First-principles data

MACE-MPA-0 (machine-learned potential) gives monoclinic manganese iron boride MnFe₃B₄ [No. 6] a formation energy from the elements of -0.42 eV/atom.

PBEsol predicts that orthorhombic Ga [No. 64] (-0.8% uniaxial deformation along [010]) has a wavenumber of the lowest-lying optical phonon at the Brillouin zone centre (negative if imaginary) of 73.59 cm⁻¹.

PBE predicts that wurtzite GaN (in the AlN lattice) has a mean nearest-neighbour distance of 1.905 Å and a Ga-site bond length averaged over the 4 nearest neighbours of 1.905 Å.

PBEsol gives cubic intermetallic LiNiGa₂ [No. 225] a formation energy from the elements of -0.42 eV/atom.

PBE predicts that tetragonal PbHfO₂S [No. 123] (pressure: 10 GPa) has an average volume per atom of 16.4 Å³/atom.

MACE-MPA-0 (machine-learned potential) gives tetragonal Hf₃TiCN₃ [No. 107] a wavenumber of the lowest-lying optical phonon at the Brillouin zone centre (negative if imaginary) of 132.2 cm⁻¹.

SevenNet-0+D3(BJ) (machine-learned potential) gives tetragonal SrSnO3 [I4/mcm] an average volume per atom of 13.5 Å³/atom. In the lab, SrSnO3 (Pnma) shows a volume of 13.07 Å³/atom (diffraction).

PBEsol gives monoclinic SnPbSi₂P₂As₂ [No. 8] an average volume per atom of 19.5 Å³/atom.